First-principles data

r2SCAN predicts that SnSe, doped with 10^20.3 cm⁻³ Ag, grown at 700 °C with anion share 1 (remark: in holes, at the solubility limit) has a log10 doping limit (cm⁻³) of 20.47. DFT (r2SCAN) gives trigonal Li2Y2Cu2P3 (space group P-3m1) a formation energy per atom of -1.10 eV/atom. r2SCAN, averaged at 300 K predicts that rhombohedral TlGaF6 (space group R-3) has a mean hole effective mass mh* of 4.43 m_0. hybrid DFT (HSE06) gives hexagonal Sr3Sb2O3 (space group P6_3) a theoretical Eg of 2.28 eV. DFT (r2SCAN) gives monoclinic U2SiSb (space group C2/m) a DOS(EF) of 0.33 per eV per atom. DFT-PBE gives the (111) face of C15 ThOs2 an E_vac − EF of 2.93 eV. DFT-PBE gives NaCl-type indium monoselenide a theoretical Eg of 0.00 eV. In experiments on InSe (γ (InSe-I)), the band gap is 1.27 eV (298 K). PBE-D3(BJ) predicts that the SiO2 cancrinite framework at a temperature of 385 K and a pressure of 4 bar has an E − E_quartz of 10.4 kJ/mol per T. DFT-PBE predicts that orthorhombic KPt (space group Cmcm) has a net spin moment of 0.00 μB per atom. B3LYP-D3(BJ) gives SiMe(C(F)(F)C(F)(F)F)2(N(C)C(C)(C)C), 100 °C a TS energy on the oxide surface of 0.34 eV and a reaction energy E_rxn on the oxide substrate of -0.85 eV. HSE (25% exact exchange in Si, 33% in Ge) defect energies with mass action gives germanium (dopant: gallium, concentration: 10^20.3 atoms/cm³, growth temperature: 750 °C) a log₁₀ of the hole density in cm⁻³ of 20.30. DFT (r2SCAN) predicts that Cr3Si-type Mo3Sn has a theoretical Eg of 0.00 eV. DFT (r2SCAN) predicts that rhombohedral Sr3GdAl8 (space group R3m) has a formation energy per atom of -0.33 eV/atom. DFT (r2SCAN) predicts that the (001) face of tetragonal LaTa6Ru3 (space group P4/mmm) (alternative termination) has a surface formation energy of 1.42 J/m². hybrid DFT (HSE06) gives LaGaBr4Cl2 (space group P2) a net spin moment of 0.00 μB per atom. PBEsol gives Al2O3: α-Al2O3 with 1 Hf added, and 1 Al and 2 O removed, in charge state +1, structure d946ce an energy difference ΔE with respect to the starting configuration of 0.28 eV. DFT-PBE gives the Σ7(21-30) GB in Ru with two segregated B solutes an excess energy per unit grain boundary area of -0.198 J/m², a work of separation W_sep of 5.10 J/m², a Rice–Wang embrittling potency of -0.201 eV per solute and an E_seg (weakest-bound solute) of -1.82 eV. DFT (r2SCAN) predicts that the (111) surface of IrZn (space group Pm-3m) has an E_vac − EF of 4.93 eV. G0W0 with spin-orbit coupling gives beta-MgMoO4 (space group C2/m) a theoretical Eg of 6.49 eV. Experimentally, MgMoO4 (C2/m) has an optical gap of 4.97 eV (the energy at which the edge's Urbach tails converge, from 100 to 500 K, by optical absorption, on a single crystal). DFT-PBE gives the (001) surface of NaYTa2N4 (space group P2/m) a surface formation energy of 1.35 J/m². r2SCAN+rVV10 predicts that Pa2SbTe (space group Fm-3m) (no spin) has an atomic volume of 25.4 Å3/atom. DFT-PBE gives the (112) face of tetragonal LaIrP (space group I4_1md) a surface formation energy of 0.95 J/m². G₀W₀@r2SCAN gives magnesium oxide (gap: G0W0, wavelength: 589, thickness: 500) a one-shot GW gap Eg to which the spectrum is adjusted of 8.12 eV. In the lab, it shows a band gap of 7.77 eV (rocksalt, 300 K). DFT (r2SCAN) gives the (0001) face of hexagonal Sn2Nb3S6 (space group P-62m) a surface formation energy of 0.17 J/m².